Simulation summary

compound	space group	system	functional	remark	result	experiment
PbInNH2	P-6m2	-	WC	doubtful	density of states within about 0.2 eV of the Fermi level 0.124 states/eV per atom	-
LaYO3	P3m1	-	GW (G0W0@PBE)	-	calculated smallest direct gap 6.178 eV	-
Hf2Mo2C3	R3m	+3% biaxial strain in the (11-20) plane, other dimensions held	DFT-PBE	-	calculated band gap 0.0 eV	-
Nb1 Se1 Te1	#186	-	MACE-MPA-0 (machine-learned potential)	doubtful: it includes the strain energy of another functional's geometry	formation energy -0.7 eV/atom	-
BeZnS2	R3m	-	DFT-PBEsol	-	lowest optical phonon at the zone centre (negative if imaginary) 110.0 cm⁻¹; mean electronic relative permittivity 5.728; long-wavelength refractive index (mean over directions) 2.393	-
GeSi4C5	P3m1	-	PBE0	-	calculated smallest direct gap 4.544 eV	-
Ti	Fm-3m	-	DFT (LDA)	-	density of states at the Fermi level 1.661 states/eV per atom; mean Fermi velocity 3.646 10⁵ m/s	-
Pb6 Se1 Te5	#12	under biaxial strain of -1.2% in the (100) plane	PET-OMAD-S (machine-learned potential)	-	volume 32 Å³/atom	-
indium aluminum oxide (InAl₃O₆)	#146	-	MACE-MPA-0 (machine-learned potential)	-	bulk modulus 202 GPa	-
Ge1 Ni4 Si3	#146	under biaxial strain of +3% in the (10-10) plane	DFT-PBE	-	lattice constant c 8.256 Å; density 6.582 g/cm³; mean distance to the nearest neighbour 2.386 Å; shortest distance from Ge to its first shell of neighbours 2.471 Å; longest distance from Ge to its first shell of neighbours 2.568 Å; strain normal to the (10-10) plane -2.804 %	-
wurtzite indium antimonide	#186	-	DFT-PBE	-	volume 37 Å³/atom	InSb (F-43m): volume = 34.12 Å³/atom (diffraction)
Cr2 I2 O1 S1	#25	under 2 GPa pressure	B3LYP	-	largest spin moment on one atom 3.064 μB	-
thulium cobalt silicide (Tm₃Co₂Si₃)	#63	-	DFT-PBE	-	lattice constant a 4.065 Å; lattice constant b 10.26 Å; lattice constant c 13.41 Å	-
HgZn3Se4	Cm	-	HSE06@PBE	-	calculated band gap 1.5 eV	-
Se7 Te1 W4	#6	under biaxial strain of -0.8% in the (001) plane	rev-vdW-DF2	-	calculated smallest direct gap 1.081 eV	-
Hg-Au-Bi compound Hg₂AuBi	#216	-	DFT-r2SCAN	-	volume 24 Å³/atom	-
scandium gallium sulfide (ScGaS₃)	#156	under 0.5 GPa pressure	PBE+D3(BJ)	-	lattice constant a 3.679 Å; lattice constant c 8.824 Å; density 3.384 g/cm³; mean distance to the nearest neighbour 2.348 Å; longest distance from S to its first shell of neighbours 2.481 Å; change in volume -1.155 %	-
C1 Hg2 O1 Sr1	#156	-	DFT-PBE	doubtful: it includes the strain energy of another functional's geometry	formation energy -0.1 eV/atom	-
Pd-Au compound PdAu	#166	under biaxial strain of +2.25% in the (0001) plane	SevenNet-l3i5 (machine-learned potential)	-	energy relative to the unstrained cell 9.877 meV/atom; mean in-plane stress, positive in tension 4.032 GPa	-
LiBiO2	P4mm	+1.5% biaxial strain in the (100) plane	PBE+D3(BJ)	-	lowest optical phonon at the zone centre (negative if imaginary) 214.7 cm⁻¹; mean electronic relative permittivity 6.431; long-wavelength refractive index (mean over directions) 2.536	-
SrAl2HfO6	P4/mmm	-	HSE06@PBE	-	calculated band gap 4.0 eV	-
In3SbAs2	P3m1	-	DFT-PBEsol	-	volume 30 Å³/atom	-
Hf1 S4 Se4 Sn2 Zr1	#156	-	rev-vdW-DF2	-	formation energy -1.0 eV/atom	-
strontium ruthenium manganese oxide (Sr₃RuMnO₇)	#107	-	PBE+U	-	largest spin moment on one atom 3.470 μB	-